LiH [R3m], -3% biaxial strain in the (0001) plane by HSE06 hybrid DFT -> V/N 7.6 Å^3/atom [measured: unstrained LiH (Fm-3m): volume = 8.16 Å³/atom (diffraction)]